According to PBE+D3(BJ), Hf2TaS5Se (space group Cm) (+3% biaxial strain in the (001) plane, other dimensions held) has a ⟨dNN⟩ of 2.517 Å, a shortest center-to-vertex distance in the Ta coordination polyhedron of 2.465 Å and a longest Ta–neighbour distance in the first coordination sphere of 2.596 Å.
At the r²SCAN level, monoclinic ordered Hf0.25Zr0.75Se2 (space group C2/m) (+1.2% axial strain in the [100] direction) shows a longest Zr–neighbour distance in the first coordination sphere of 2.965 Å and an average lateral strain of -0.192 %.
According to GGA-PBEsol, orthorhombic LaScAl2O6 (space group Imm2) (biaxially strained by +3% in the (010) plane) has a longest Sc–neighbour distance in the first coordination sphere of 2.229 Å and a relative change in the (010) interplanar spacing of -2.172 %.
At the GGA-PBEsol level, trigonal HfTa2O6 (space group P-3m1) shows an average DOS within approximately ±0.2 eV of the Fermi level of 0.335 states/eV per atom.
At the GGA-PBEsol level, a freestanding sheet of ordered Hf0.8Ti0.2Se2 (in-plane strain: -1%, biaxial) shows an ionization energy of 5.46 eV.
At the r2SCAN+rVV10 level, tetragonal RbFeBr4 (space group P4/mmm) (remark: doubtful: it includes the strain energy of another functional's geometry) shows a formation energy from the elements of -1.21 eV per atom.
At the MACE-MPA-0 (machine-learned potential) level, orthorhombic PdSn (biaxially strained by +1% in the (010) plane) shows a volume of 20.0 Å³ per atom. In experiments on unstrained PdSn (Pnma), the volume is 18.74 Å³/atom (diffraction).
At the r2SCANh level, hexagonal cesium nickel chloride (CsNiCl3) (space group P6_3/mmc) (+1.2% axial strain in the [0001] direction) shows a calculated electronic band gap of 3.67 eV. When unstrained CsNiCl3 (P63/mmc) is measured, the optical gap is 3.51 eV (powder, diffuse reflectance).
At the SevenNet-0 (machine-learned potential) level, cubic IrIn6Si2O8 (space group Fm-3m) shows a Voigt–Reuss–Hill shear modulus of 21.94 GPa, an E_Hill of 60.72 GPa, an elastic stiffness constant C11 of 119.6 GPa, an elastic stiffness constant C12 of 70.96 GPa, an elastic stiffness constant C44 of 20.49 GPa and a Poisson's ratio (Voigt–Reuss–Hill average) of 0.384.
According to GGA-PBE, rhombohedral ordered AlP0.75As0.25 (space group R3m) (strained +4.5% in shear between [0001] and [11-20]) has an orientationally averaged effective hole mass (harmonic average) of 0.337 m_0, a strain energy of 5.418 meV atom⁻¹ and a shear stress σs of 1.795 GPa.
At the GGA-PBE level, K2SnWF12 (space group Cmmm) shows a calculated minimum vertical band gap of 1.829 eV.
At the GGA-PBE level, triclinic SnSiGeO6 (space group P1) (biaxially strained by -1.5% in the (001) plane) shows an electron band mass of 0.49 m_0.